1. SmBCO (Pmmm): MACE-MPA-0 (machine-learned potential) atomic volume 14 Å^3/atom [measured: volume 13.57 Å³/atom (diffraction)]
2. cubic BaZrO3 (Pm-3m), +1% uniaxial strain along [111]: PBE atomic volume 15 Å^3/atom [measured: unstrained BaZrO3 (Pm-3m): volume 14.73 Å³/atom (diffraction)]
3. Sc3CoB2C2 (Imm2), +0.5% biaxial strain in the (010) plane: PET-OMat-S (machine-learned potential) atomic volume 12 Å^3/atom
4. HfTiTe4 (P-3m1), -1% uniaxial strain along [11-20]: LDA D(E) averaged from about 0.2 eV below to about 0.2 eV above E_F 0.414 states/eV per atom
5. ordered Hg0.5Zn0.5S (P3m1), +1% equibiaxial strain in (10-10), other strain components zero: PET-OMAD-S+D3(BJ) (machine-learned potential) lowest ω_opt(Γ) (< 0 if imaginary) 38.71 1/cm
6. MoWO5 (Cmmm): PBEsol theoretical density 4.850 g/cm³, mean nearest-neighbour (NN) spacing 1.860 angstrom, unit cell dimension a 7.384 angstrom, lattice parameter b 9.027 angstrom, unit cell dimension c 7.391 angstrom
7. ferroelectric orthorhombic zirconium dioxide, ε_biax = -3% in the (001) plane: rigid-ion Morse (force field) strain energy per atom 42.18 meV atom⁻¹, average in-plane stress (tensile positive) -20.50 GPa
8. Mn2SSe (P3m1), +0.8% biaxial strain in the (10-10) plane: PBEsol (remark: not the ground state) unit cell dimension c 6.589 angstrom, theoretical density 3.977 g/cm³, mean nearest-neighbour (NN) spacing 2.431 angstrom, minimum distance from Mn to its nearest neighbors 2.399 angstrom, maximum first-shell bond length around manganese 2.548 angstrom, strain component in the direction normal to (10-10) -0.935 %
9. ordered In0.75Al0.25As (R3m): PBE theoretical density 4.975 g/cm³, mean nearest-neighbour (NN) spacing 2.598 angstrom, unit cell dimension a 4.293 angstrom, unit cell dimension c 42.10 angstrom, mean distance between the As site and its first-shell neighbors 2.627 angstrom
10. h-scandium nitride (P6_3/mmc): r2SCAN atomic volume 14 Å^3/atom [measured: ScN (Fm-3m): volume 10.94 Å³/atom (diffraction)]
11. W2MoO9 (Cmmm): PBEsol computed minimum vertical band gap 0.997 eV
12. Ge2SnMgO4 (P4mm): PBE computed minimum vertical band gap 1.917 eV